How well do first-principles methods describe BaBPO5 (P3121)?

Volume
- lab: 12.75 Å³/atom (diffraction)
- lab: 12.92 Å³/atom (diffraction)
- lab: 12.77 Å³/atom (diffraction)
- calculated, DFT-r2SCAN: 12.86 Å³/atom

Lattice constant c
- lab: 6.99 Å (hexagonal)
- lab: 7.037 Å (diffraction)
- calculated, DFT-HSE06: 6.991 Å

Lattice constant a
- lab: 7.114 Å (diffraction)
- lab: 7.133 Å (diffraction)
- calculated, DFT-HSE06: 7.134 Å